When BaZn8S9 in P-4m2 is calculated with r²SCAN, the magnetic moment per atom is 0.0 μB/atom.
We ran r²SCAN+rVV10 on monoclinic MoO₃ (molybdenum trioxide) in C2 and found that its magnetic moment per atom is 0.0 μB/atom.
When rhombohedral NaInO₂ (sodium indate) in R3̄m is calculated with r²SCAN, of the electrons alone, at long wavelengths, the refractive index is 1.891 and the birefringence δ is 0.216.
When BN in F-43m is calculated with r²SCAN (remark: without LO-TO splitting), the ω_max(Γ) is 1044 cm⁻¹. Experiment gives BN (F-43m) a highest zone-centre phonon of 1056 cm⁻¹ (zinc blende (cubic), Raman scattering).
When stibioclaudetite (SbAsO3) in P21/c is calculated with HSE06, the calculated bandgap energy is 4.5 eV.
When matlockite-type BaIF in P4/nmm is calculated with HSE06, the calculated Eg^dir is 5.06 eV.
When YAgSe2 in P-3m1 is calculated with r²SCAN+rVV10, the formation enthalpy is -1.4 eV atom⁻¹.
We ran r²SCAN on monoclinic AlSnF₅ in P2₁ and found that its density ρ is 4.25 g/cc, its energy relative to competing phases is 34 meV per atom and its atomisation energy per atom is 4.81 eV atom⁻¹.